Computed values

We ran HSE06@PBE on monoclinic Ga$_2$AlBP$_4$ in Pm, No. 6 (-3% biaxial strain in the (001) plane) and found that its calculated band gap is 0.93 eV.
In experiments on Zn3P2 (P42/nmc), the band gap is 1.5 eV (300 K, direct). When α-zinc phosphide is calculated with TASK, the calculated band gap is 1.14 eV.
When cubic ordered Al$_{0.75}$In$_{0.25}$Sb in P$\bar{4}$3m, No. 215 is calculated with rev-vdW-DF2, the calculated band gap is 0.74 eV.
In experiments on KI (rocksalt, Fm-3m) at ambient pressure, the band gap is 6.2 eV. We ran GW (G₀W₀@PBE) on B1 potassium iodide (at 8 GPa) and found that its calculated band gap is 6.21 eV.
When monoclinic Cd$_3$Se$_4$ in C2/m, No. 12 is calculated with WC, the calculated band gap is 0.00 eV.
When cubic ordered Sn$_{0.5}$Si$_{0.5}$O$_2$ in F$\bar{4}$3m, No. 216 is calculated with B3LYP, the calculated band gap is 5.03 eV.
We ran PBE0@PBE on YAlO3 in R-3c (+1% biaxial strain in the (0001) plane) and found that its calculated band gap is 7.67 eV.
When TiSiO4 in Cmmm is calculated with hybrid DFT (HSE06), the calculated band gap is 2.70 eV.
When monoclinic YLuSi$_2$O$_7$ in C2, No. 5 is calculated with HSEsol, the calculated band gap is 6.46 eV.
As measured, unstrained Al2Se3 (α) has a band gap of 3.1 eV. When trigonal aluminum selenide in P$\bar{3}$m1, No. 164 (+1.6% uniaxial strain along [1-100]) is calculated with HSE06@PBE, the calculated band gap is 0.90 eV.
When trigonal Sc$_2$Ge$_2$Te$_5$ in P$\bar{3}$m1, No. 164 (+0.5% uniaxial strain along [1-100]) is calculated with PBEsol0, the calculated band gap is 1.67 eV.
In experiments on ScN (Fm-3m), the band gap is 0.9 eV. We ran DFT (PBEsol) on h-scandium nitride (started as wurtzite) and found that its calculated band gap is 0.33 eV.